Calculated properties

According to HSE06+D3, CdHfO3 (R-3, No. 148) has a V/N of 12.9 Å3/atom.
According to r2SCAN, YbPtInGa (Pnma) has a V/N of 20.3 Å3/atom.
At the r2SCAN level, LiNi3Sn2 (Pnnm) shows a V/N of 14.2 Å3/atom.
According to HSE06, GaAlGeO5 (Pnma, No. 62) has a V/N of 10.3 Å3/atom.
At the r2SCAN level, Mg2CuIn8 (P4/mmm, No. 123) shows a V/N of 23.4 Å3/atom.
At the PBEsol level, K3Sc7Zr3Se15 (Cm, No. 8) shows a V/N of 24.8 Å3/atom.
At the r2SCAN level, V5As2Se2 (C2/m) shows a V/N of 16.6 Å3/atom.
At the r2SCAN level, Ca2NiAl4Si2 (I4/mmm, No. 139) shows a V/N of 18.6 Å3/atom.
At the r2SCAN+rVV10 level, NbSe2 (P-62c, No. 190) shows a V/N of 23.4 Å3/atom. In experiments on NbSe2 (P-6m2), the volume is 22.24 Å³/atom (diffraction).
At the r2SCAN level, Ni3P (I-4, No. 82) shows a V/N of 10.6 Å3/atom. As measured, it has a volume of 10.98 Å³/atom (diffraction).
At the HSE06+D3 level, Pb2UO5 (P2/c) shows a V/N of 16.7 Å3/atom.
According to r2SCAN, MgSc2NbN4 (Cmmm, No. 65) has a V/N of 10.9 Å3/atom.
According to r2SCAN+rVV10, Ta3S4 (P-3m1, No. 164) has a V/N of 16.9 Å3/atom.
According to r2SCAN, KSrCaNF2 (P2_1/m, No. 11) has a V/N of 17.6 Å3/atom.
According to r2SCAN+rVV10, Hf8InSi8Sb4Te4 (Cmmm, No. 65) has a V/N of 21.6 Å3/atom.
According to r2SCAN, SnGeO4 (I4_1md, No. 109) has a V/N of 10.7 Å3/atom.
At the r2SCAN+U level, Ca7Cu17O24 (Pmm2) shows a V/N of 11.7 Å3/atom.
At the r2SCAN level, Mo11N16 (R-3m, No. 166) shows a V/N of 10.0 Å3/atom.
At the HSE06 level, NaPb3SnV3O12 (P-3, No. 147) shows a V/N of 16.6 Å3/atom.
At the r2SCAN+rVV10 level, dimorphite (As4S3) (Pnma) shows a V/N of 26.5 Å3/atom. In experiments on it, the volume is 26.08 Å³/atom (diffraction).
According to r2SCAN+U, VO (Cmcm, No. 63) has a V/N of 10.0 Å3/atom. In experiments on VO (Fm-3m), the volume is 8.57 Å³/atom (diffraction).
At the vdW-DF3-opt2 level, Ga(NH2)F2 (Pnma, No. 62) shows a V/N of 9.9 Å3/atom.
According to HSEsol, BaPbSe2 (P2_1/c, No. 14) has a V/N of 33.2 Å3/atom.
At the HSE06 level, Ba5MgSc2Mo2O15 (P6_3/mmc, No. 194) shows a V/N of 13.8 Å3/atom.
At the r2SCAN level, Ag3CdAl2 (P3m1, No. 156) shows a V/N of 17.3 Å3/atom.
At the r2SCANh level, MnHfO3 (R3c, No. 161) shows a V/N of 11.9 Å3/atom.
According to HSE06, AgCuHgSnS4 (I-4, No. 82) has a V/N of 23.1 Å3/atom.
At the r2SCANh level, Pb16Zr3Ti12TeO48 (I4mm, No. 107) shows a V/N of 13.6 Å3/atom.
According to r2SCAN, YCu3Al2O6 (C2/m, No. 12) has a V/N of 11.5 Å3/atom.
According to r2SCAN+U, CaPbFeAlO5 (P212121) has a V/N of 12.8 Å3/atom.
According to r2SCANh, Ag15BiAl16Te8S24 (P1) (no spin) has a V/N of 23.5 Å3/atom.
According to r2SCAN, HfMn (Pm-3m, No. 221) has a V/N of 17.8 Å3/atom.